{"compound": "cadmium scandium bismuth oxide Cd2ScBiO6", "space_group": "R3, #146", "method": "GGA-PBEsol", "Debye temperature from elastic constants [K]": 411.6}
{"compound": "Sc4As3S", "space_group": "Cmmm", "system": "-2% biaxial strain in the (001) plane", "method": "r²SCAN+SOC", "theoretical energy band gap [eV]": 0.0}
{"compound": "CsNaPH", "space_group": "P3m1, #156", "method": "HSE06 hybrid DFT", "theoretical lowest direct band-gap energy E_dir [eV]": 2.026, "hole effective mass (harmonic mean over directions) [m0]": 1.383}
{"compound": "In5P2As3", "space_group": "Imm2", "method": "GFN1-xTB (tight binding)", "volume [Å^3/atom]": 27}
{"compound": "Ta-V-Mo compound TaVMo2", "space_group": "C2/m, #12", "method": "r2SCAN meta-GGA", "electron-phonon coupling constant λ": 0.416, "electron MFP at room temperature [nm]": 9.113}
{"compound": "silver cadmium vanadium telluride Ag2CdVTe4", "space_group": "I-42m, #121", "system": "-1.5% axial strain along [001] at fixed cross-section", "method": "r2SCAN meta-GGA", "mean density of states in a window of roughly ±0.2 eV centred on EF [states/eV per atom]": 0.395, "spin polarization around the Fermi energy [%]": 82.61, "maximum local spin moment [Bohr magnetons]": 1.598, "E(ε) − E(0) [meV/atom]": 1.111, "σ_uniaxial (tensile > 0) [GPa]": -0.752}
{"compound": "calcium mercury phosphide Ca2HgP2", "space_group": "I4/mmm, #139", "method": "HSE06 hybrid DFT", "theoretical energy band gap [eV]": 0.7}
{"compound": "bct silicon", "space_group": "I4/mmm, #139", "system": "+0.75% [001] uniaxial strain", "experimental value": "unstrained Si (amorphous): density 2.32 g/cm³ (300 K)", "method": "r2SCAN meta-GGA", "a [angstrom]": 6.639, "unit cell dimension c [angstrom]": 3.870, "volumetric mass density [g/cm3]": 2.187, "mean nearest-neighbour distance [angstrom]": 2.349, "shortest Si–neighbor distance in the first coordination shell [angstrom]": 2.349, "longest Si bond length in the first coordination shell [angstrom]": 2.378}
{"compound": "cadmium zinc tin oxide CdZnSn2O6", "space_group": "R3, #146", "method": "MACE-MPA-0 (machine-learned potential)", "remark": "without LO-TO splitting", "highest optical phonon frequency at Γ [cm-1]": 585}
{"compound": "LaPdGe2Si", "space_group": "I4mm, #107", "method": "DFT-LDA", "volume [Å^3/atom]": 19}
{"compound": "TaS2H", "space_group": "R3m", "method": "MS-PBEl", "hole effective mass (harmonic mean over directions) [m0]": 0.914}
{"compound": "NbCdI4", "space_group": "C2/m", "method": "r²SCAN+D3(BJ)", "a [angstrom]": 14.97, "b-axis length [angstrom]": 3.892, "unit cell dimension c [angstrom]": 7.761, "β (conventional cell) [deg]": 116.5}
{"compound": "Y-Ga compound Y5Ga", "space_group": "P4/mmm, #123", "method": "r2SCAN meta-GGA", "theoretical energy band gap [eV]": 0.0}
{"compound": "Li-Y-Au-Al compound LiYAuAl", "space_group": "F-43m, #216", "method": "MACE-MPA-0 (machine-learned potential)", "remark": "without LO-TO splitting", "highest optical phonon frequency at Γ [cm-1]": 332}
{"compound": "gold(III) oxide (Au2O3)", "space_group": "Fdd2, #43", "method": "PET-OMAD-S (machine-learned potential)", "remark": "without LO-TO splitting", "highest optical phonon frequency at Γ [cm-1]": 602}
{"compound": "zinc cadmium telluride Zn2CdTe3", "space_group": "Cmc21, #36", "method": "PET-MAD-S 1.6+D3(BJ) (machine-learned potential)", "bulk elastic modulus [GPa]": 46}
{"compound": "scandium zirconium oxide Sc3ZrO", "space_group": "Pm-3m, #221", "system": "with the lattice vectors of Y3ZrO", "method": "rSCAN", "mean density of states in a window of roughly ±0.2 eV centred on EF [states/eV per atom]": 1.838}
{"compound": "Cu-Pd-Ni compound Cu3PdNi4", "space_group": "R-3m, #166", "method": "GGA-PBEsol", "bulk elastic modulus [GPa]": 201}
{"compound": "ZrTeS4", "space_group": "P2/m, #10", "method": "rVV10", "bulk elastic modulus [GPa]": 36}
{"compound": "anti-ThCr2Si2-type Gd2BiO2", "system": "+0.5% [001] uniaxial strain", "method": "GGA-PBEsol", "lowest Γ-point phonon frequency excluding acoustic modes (imaginary reported as negative) [cm-1]": 56.73}
{"compound": "Be3Hg2Se3Te2", "space_group": "Cm", "method": "HSE06 hybrid DFT", "conduction-band effective mass [m0]": 0.17}
{"compound": "Ti2Ge5C7", "space_group": "R3m, #160", "system": "+1.2% equibiaxial strain in (0001)", "method": "GGA-PBEsol", "volume [Å^3/atom]": 12}
{"compound": "Mg-Y-Zr compound Mg3Y2Zr", "space_group": "P4/mmm, #123", "method": "GGA-PBEsol", "bulk elastic modulus [GPa]": 50}
{"compound": "Sc-Ag-Ga compound Sc2AgGa3", "space_group": "P3m1, #156", "method": "PET-OMat-S (machine-learned potential)", "remark": "without LO-TO splitting", "highest optical phonon frequency at Γ [cm-1]": 236}
{"compound": "AuInTe2", "space_group": "I-42d", "method": "HSE06 hybrid DFT", "volume [Å^3/atom]": 33}
{"compound": "cubic VFeSb", "system": "+1% [001] uniaxial strain", "method": "GGA-PBEsol", "volume [Å^3/atom]": 16}
{"compound": "Hf6CNO", "space_group": "P312, #149", "method": "r2SCAN meta-GGA", "formation enthalpy [eV per atom]": -1.3}
{"compound": "wurtzite ZnS", "space_group": "P63mc", "system": "+2.25% shear strain between [0001] and [1-100]", "experimental value": "unstrained ZnS (F-43m): static permittivity 8.9 (300 K, oscillator fit to infrared reflectivity)", "method": "r2SCAN meta-GGA", "static relative permittivity": 8}
{"compound": "lithium calcium selenide Li2CaSe2", "space_group": "P-3m1, #164", "method": "TASK", "conduction-band effective mass [m0]": 0.69}
{"compound": "LaIn2Al", "space_group": "P4/mmm", "method": "rVV10", "mean density of states in a window of roughly ±0.2 eV centred on EF [states/eV per atom]": 0.533}
{"compound": "K3BO3", "space_group": "P63/m, #176", "method": "GGA-PBEsol", "formation enthalpy [eV per atom]": -2.0}
{"compound": "SnGeO2", "space_group": "P4/nmm", "system": "+1% uniaxial strain along [100]", "method": "HSE06 hybrid DFT", "theoretical lowest direct band-gap energy E_dir [eV]": 2.657}